{"formula": "RbLaTiO4", "sg": "No. 129", "xc": "HSE06", "theoretical E_g^dir [eV]": 4.21}
{"formula": "β-tin monosulfide", "observed": "SnS (orthorhombic layered Pmcn, Pnma): smallest direct gap = 1.29 eV (300 K, polarised photoluminescence)", "xc": "HSE06", "theoretical E_g^dir [eV]": 1.03}
{"formula": "YCuTe2", "sg": "No. 156", "xc": "HSE06", "theoretical E_g^dir [eV]": 2.13}
{"formula": "NaAuSe", "sg": "Cmcm", "xc": "HSE06", "theoretical E_g^dir [eV]": 2.89}
{"formula": "Li2Sn2Te3", "sg": "No. 166", "xc": "HSE06", "theoretical E_g^dir [eV]": 1.03}
{"formula": "Li2GeS3", "sg": "Imm2", "xc": "HSE06", "theoretical E_g^dir [eV]": 2.39}
{"formula": "Si3P2", "sg": "C2/m", "xc": "HSE06", "theoretical E_g^dir [eV]": 1.69}
{"formula": "KLi2YF6", "sg": "No. 225", "xc": "HSE06", "theoretical E_g^dir [eV]": 7.45, "crystal density [g/cm^3]": 4.09, "energy relative to competing phases [meV per atom]": 275}
{"formula": "Cs3MgH4F", "sg": "No. 140", "xc": "r2SCAN", "theoretical E_g^dir [eV]": 4.30}
{"formula": "bismuth selenobromide (BiSeBr)", "sg": "No. 31", "observed": "BiSeBr (Pnma): smallest direct gap = 1.54 eV (film, room-temperature photoluminescence peak)", "xc": "HSE06", "theoretical E_g^dir [eV]": 2.08}
{"formula": "Si6B2As4O21", "sg": "No. 143", "xc": "r2SCAN", "theoretical E_g^dir [eV]": 5.27}
{"formula": "TlAgI2", "sg": "No. 140", "xc": "HSE06", "theoretical E_g^dir [eV]": 2.05}
{"formula": "Na3AuSe2", "sg": "R-3c", "xc": "HSE06", "theoretical E_g^dir [eV]": 3.61}
{"formula": "Mn2SeS", "sg": "No. 194", "xc": "HSE06", "theoretical E_g^dir [eV]": 2.96}
{"formula": "zirconium germanate (ZrGeO4)", "sg": "No. 109", "xc": "HSE06", "theoretical E_g^dir [eV]": 3.79}
{"formula": "zinc-blende MnSe", "sg": "F-43m", "observed": "MnSe (F-43m): band gap = 3.4 eV (film)", "xc": "HSE06", "theoretical E_g^dir [eV]": 3.22}
{"formula": "CsHgF", "sg": "No. 129", "xc": "HSE06", "theoretical E_g^dir [eV]": 3.44, "crystal density [g/cm^3]": 5.21, "energy relative to competing phases [meV per atom]": 112}
{"formula": "BaCoIO6", "sg": "P312", "xc": "HSE06", "theoretical E_g^dir [eV]": 4.22}
{"formula": "Cs2NaGaAs2", "sg": "No. 72", "xc": "HSE06", "theoretical E_g^dir [eV]": 1.85}
{"formula": "CsKCl2F4", "sg": "No. 166", "xc": "HSE06", "theoretical E_g^dir [eV]": 5.43, "crystal density [g/cm^3]": 2.42}
{"formula": "Sc2O3", "sg": "R-3c", "observed": "Sc2O3 (cubic, Ia-3): band gap = 6.0 eV", "xc": "r2SCAN", "theoretical E_g^dir [eV]": 4.86}
{"formula": "TlBH4", "sg": "P42/nmc", "xc": "HSE06", "theoretical E_g^dir [eV]": 4.57}
{"formula": "LaAg2GaS4", "sg": "No. 121", "xc": "HSE06", "theoretical E_g^dir [eV]": 1.48, "crystal density [g/cm^3]": 5.27, "energy relative to competing phases [meV per atom]": 69}
{"formula": "WMo2Se2S4", "sg": "P3m1", "xc": "HSE06", "theoretical E_g^dir [eV]": 0.97}